{"formula": "Ti2BaK2N4", "sg": "I41/acd", "xc": "PBEsol", "magnetization M [μ_B/atom]": 0.00}
{"formula": "Cd2Zr3", "sg": "I4/mmm", "xc": "isotropic Eliashberg theory in PBEsol", "superconducting transition temperature from isotropic Eliashberg theory [K]": 0.6}
{"formula": "CuLuTe2", "sg": "P2/m", "xc": "r2SCAN+rVV10", "enthalpy of formation [eV per atom]": -0.96}
{"formula": "rhombohedral Al4C3", "xc": "a symmetry test for polarity (on r2SCAN's structure)", "intrinsic coercive field [MV/cm]": 0.0}
{"formula": "Al2ZnS4", "sg": "I-4", "xc": "PBEsol", "theoretical bandgap [eV]": 3.08, "lab value": "Al2ZnS4 (spinel, Fd-3m): band gap 3.42 eV"}
{"formula": "KLi5Se3", "sg": "Amm2", "xc": "r2SCAN+rVV10", "magnetization M [μ_B/atom]": 0.00}
{"formula": "ZnLa2O4", "sg": "I4/mmm", "xc": "a calculation of effective masses (r2SCAN on HSE06's structure, without spin-orbit coupling)", "⟨mh*⟩ (r²SCAN) [m_0]": 0.71, "electron DOS mass [m_0]": 0.59, "m*e along the lightest axis [m_0]": 0.52, "electron effective mass in the heaviest direction [m_0]": 0.79, "energy of the next band above the CBM at the same k-point, relative to the CBM [eV]": 1.22, "hole DOS mass [m_0]": 2.16}
{"formula": "BeCdGeSe4", "sg": "I-4", "xc": "r2SCAN+rVV10", "density [g/cm3]": 5.06, "E_compound − E_competing phases [meV atom⁻¹]": 18, "cohesive energy of the solid [eV per atom]": 3.46}
{"formula": "TlCl3", "sg": "C2/m", "xc": "G0W0 with spin-orbit coupling", "theoretical bandgap [eV]": 4.01}
{"formula": "TaHfCuS5", "sg": "Cmc21", "xc": "r2SCAN+rVV10", "me* [m_0]": 0.57}
{"formula": "Zn2NH2F3", "sg": "Pnma", "xc": "r2SCAN, of the electrons alone, at long wavelengths", "optical anisotropy Δn": 0.100, "n": 1.548}
{"formula": "PdMgF6", "sg": "R-3", "xc": "r2SCAN", "mean atomic volume [Å^3/atom]": 12.0, "lab value": "volume 12.06 Å³/atom (diffraction)"}